DFT (r2SCAN) run on rhombohedral ordered Cd0.5Zn0.5O (R-3m) finished: density = 7.698 g/cc, mean NN distance = 2.223 angstrom, unit cell dimension a = 3.161 angstrom, unit-cell edge length c = 31.38 angstrom, ⟨d⟩ from the Cd site to its 6 NNs = 2.325 angstrom
DFT-PBEsol run on trigonal ordered InP0.25As0.5Sb0.25 (P3m1), P3m1 order with 20% unlike pairs finished: volume per atom = 29.0 Å3/atom
PBE0 run on cubic Cd1 S1 (F-43m), on the lattice of CdSe finished: computed bandgap = 2.35 eV; vs experiment: unstrained Cd1 S1 (hexagonal, P63mc): band gap 2.42 eV
SevenNet-0 (machine-learned potential) run on monoclinic Co1 Pd2 Pt1 Si4 (Pm) finished: enthalpy of formation = -0.60 eV atom⁻¹
PET-OMAD-S (machine-learned potential) run on rhombohedral Ag1 Mg5 (R32) finished: volume per atom = 20.4 Å3/atom
DFT-PBEsol run on trigonal Ge1 O8 Ti3 (P3m1), +2% biaxial strain in the (11-20) plane finished: E_strain = 5.673 meV/atom, average in-plane normal stress (+ tensile, − compressive) = 2.059 GPa
HSE06@PBE run on orthorhombic ordered Sn0.5Si0.5O2 (Cmmm), +1% biaxial strain in the (010) plane, other dimensions held finished: computed bandgap = 3.74 eV
DFT (r2SCAN) run on ZrN (P63/mmc), +3% biaxial strain in the (0001) plane finished: density of states N(E) averaged over approximately EF ± 0.2 eV = 0.247 states/eV per atom, E_strain = 38.54 meV/atom, average in-plane normal stress (+ tensile, − compressive) = 16.61 GPa
r2SCAN+D3(BJ)-ATM run on WMo3S5Se3 (Cm) (remark: doubtful) finished: electron band mass = 0.55 m0
DFT-PBE run on tetragonal La1 Na1 O6 Zr2 (I-42m), -3% biaxial strain in the (001) plane (remark: doubtful) finished: electron band mass = 2.03 m0
DFT (r2SCAN) run on ZrTiVN (P-6m2) finished: density of states N(E) averaged over approximately EF ± 0.2 eV = 1.027 states/eV per atom
DFT-PBE run on rhombohedral Al1 Ga1 O3 (R-3), at 8 GPa finished: volumetric change = -3.414 %
DFT-PBEsol run on cubic Fe1 O6 Sr2 Ti1 (Fm-3m) (remark: doubtful) finished: volume per atom = 11.0 Å3/atom
DFT-PBEsol run on SnSb2O6 (R3), R3 order with 35% unlike pairs finished: volume per atom = 16.0 Å3/atom
DFT-PBE run on InGaO3 (P63/mmc) (remark: without LO-TO splitting) finished: ω_max(Γ) = 624 cm-1
PBE+D3(BJ) run on trigonal Mo1 Re1 S4 (P-3m1) finished: enthalpy of formation = -0.71 eV atom⁻¹
SevenNet-0 (machine-learned potential) run on quartz (SiO2) (P3221) finished: B0 = 34 GPa; vs experiment: bulk modulus 36.5 GPa (quartz, isotropic polycrystalline average)
DFT (LDA) run on wurtzite MgTe, +2% uniaxial strain along [1-100] finished: harmonic mean of the directional hole effective masses = 0.428 m0, uniaxial stress σ (positive in tension) = 0.737 GPa
PET-OMat-S (machine-learned potential) run on LiBeAs (P4/nmm), +2% uniaxial strain along [100] finished: volume per atom = 14.7 Å3/atom; vs experiment: unstrained LiBeAs (P4/nmm): volume 14.57 Å³/atom (diffraction)
DFT-PBE run on monoclinic ordered WGe0.5Si1.5 (Cm) finished: enthalpy of formation = -0.21 eV atom⁻¹
MACE-MPA-0 (machine-learned potential) run on rhombohedral Co3 Ge4 Mo1 (R3) finished: C44 = 79.30 GPa
DFT-PBE run on Na2TaNbO6 (P4/m) finished: volume per atom = 12.2 Å3/atom
DFT (r2SCAN) run on B2 AuCd, +1% biaxial strain in the (110) plane, other dimensions held finished: computed bandgap = 0.00 eV
DFT-PBE run on orthorhombic ordered Ta0.5Nb0.5As0.5P0.5 (Imm2), +1% biaxial strain in the (100) plane, other dimensions held (remark: doubtful: the k-mesh, or the interpolation on it, may be too coarse) finished: density of states N(E) averaged over approximately EF ± 0.2 eV = 0.154 states/eV per atom
DFT-PBE run on tetragonal Mg1 Na1 Sb1 (P4/nmm), -3.6% biaxial strain in the (001) plane finished: volume per atom = 26.4 Å3/atom; vs experiment: unstrained Mg1 Na1 Sb1 (P4/nmm): volume 27.57 Å³/atom (diffraction)
DFT-PBEsol run on orthorhombic O4 Sc1 Ta1 (Pnc2) finished: B0 = 181 GPa
DFT-PBE run on wurtzite GaP (P63mc), -1.5% biaxial strain in the (0001) plane finished: unit cell dimension a = 3.822 angstrom, unit-cell edge length c = 6.427 angstrom, density = 4.113 g/cc, mean NN distance = 2.357 angstrom, shortest Ga–X distance (X in the first shell) = 2.357 angstrom, maximum first-shell Ga–neighbour separation r_max = 2.386 angstrom; vs experiment: GaP (P63mc): a = 3.842, c = 6.335 Å (nanostructure, synchrotron X-ray diffraction); unstrained GaP (cubic -43m, F-43m): density 4130 kg/m³
MACE-MPA-0+D3(BJ) (machine-learned potential) run on tetragonal Al2 Lu1 O6 Y1 (I-42m) (remark: without LO-TO splitting) finished: ω_max(Γ) = 813 cm-1
PET-OMat-S (machine-learned potential) run on trigonal Cd1 Mn1 Te2 (P3m1) (remark: not the ground state) finished: volume per atom = 34.1 Å3/atom
BLYP run on Ba2HfMnO6 (P4/mmm) (remark: not the ground state) finished: electronic density of states at the Fermi level N(EF) = 0.136 states/eV per atom, near-EF spin polarization = 99.94 %, largest local spin magnetic moment μ_spin = 2.674 μ_B
DFT-PBEsol run on rhombohedral Br1 K1 La1 N1 (R3m), +1.6% biaxial strain in the (11-20) plane, other dimensions held finished: mean NN distance = 2.788 angstrom, shortest La–X distance (X in the first shell) = 2.406 angstrom, maximum first-shell La–neighbour separation r_max = 2.423 angstrom
PET-MAD-S 1.6 (machine-learned potential) run on tetragonal H1 V2 (I41/amd), +1% biaxial strain in the (100) plane finished: volume per atom = 9.7 Å3/atom